monoclinic YScTa2O8 [P2], +1.5% biaxial strain parallel to (001) by PBEsol => energy difference ΔE with respect to the unstrained lattice 3.932 meV per atom, mean biaxial stress (tension positive) 3.728 GPa
tetragonal HfVO4 [P-4m2] by PBE => maximum atom-resolved spin moment 1.195 Bohr magnetons
Y3TaO7 [Cmmm] by MACE-MPA-0+D3(BJ) (machine-learned potential) => atomic volume 13.6 Å³/atom [expt.: Y3TaO7 (C2221): volume = 13.17 Å³/atom (diffraction)]
trigonal MnPdTe2 [P-3m1] by PBE => magnetization M 0.87 μ_B/atom
cubic Pb2NiWO6 [Fm-3m], +1% strain applied along the [001] axis by r2SCAN => maximum atom-resolved spin moment 1.701 Bohr magnetons, energy difference ΔE with respect to the unstrained lattice 0.548 meV per atom, uniaxial normal stress (compression negative) 1.527 GPa
tetragonal AlPO4 [I-4], +1% biaxial strain parallel to (001) by r²SCAN+D4 => ⟨ε∞⟩ 2.077, mean long-wavelength refractive index 1.441, optical birefringence (extraordinary minus ordinary) 0.001 [expt.: unstrained AlPO4 (P3221): electronic permittivity = 2.35 (along c, optical value quoted from Weber's handbook); unstrained AlPO4 (berlinite, P3121): refractive index = 1.524 (mean of ordinary and extraordinary indices, wavelength not clearly stated)]
monoclinic Fe2PtPdNi8 [Pm] by LDA => theoretical bandgap 0.00 eV
trigonal InBSb2 [P3m1], at 3 GPa by PBEsol => (V − V0)/V0 -4.814 %
3R-TaS2 [R3m], relaxed from R3m polymorph 1 by optB88-vdW => near-Fermi-level density of states (DOS, window half-width ≈ 0.2 eV) 0.755 states/eV per atom, average Fermi velocity 2.699 10⁵ m/s
trigonal Lu2YSc3O9 [P3m1], cell parameters taken from La2YSc3O9 by r2SCAN => mean nearest-neighbor separation 2.232 angstrom, ⟨d⟩ from the Lu site to its 7 NNs 2.381 angstrom
ZrSnSe4, 2D sheet, cell parameters taken from ZrSnS4 by revPBE => near-Fermi-level density of states (DOS, window half-width ≈ 0.2 eV) 0.215 states/eV per atom
rhombohedral LiBiO3 [R-3c], cell parameters taken from LiNbO3 by PBE (remark: without LO-TO splitting) => maximum zone-center phonon frequency (no LO-TO splitting) 731 cm-1